Na3As-type Na3Sb | DFT (PBE) | volume per atom: 30 Å³ per atom; vs observed: volume 29.48 Å³/atom (diffraction)
AgFe2Cl7 (space group C2/c) | r²SCAN+U+rVV10 | volume per atom: 22 Å³ per atom
Ta3Co2Ge3C (space group P63/mcm, hexagonal) | r2SCAN meta-GGA | volume per atom: 13 Å³ per atom
BaMnBiF (space group P4/nmm, tetragonal) | r2SCAN meta-GGA | volume per atom: 26 Å³ per atom
CePtSi (space group P-6m2, hexagonal) | DFT (PBE) | volume per atom: 21 Å³ per atom
NaYTe2 (space group R-3m, rhombohedral) | r2SCAN meta-GGA | volume per atom: 32 Å³ per atom
YScPt2 (space group Pmmn, orthorhombic) | r2SCAN meta-GGA | volume per atom: 20 Å³ per atom
tavorite-type LiFe(PO4)F | r2SCAN meta-GGA | volume per atom: 11 Å³ per atom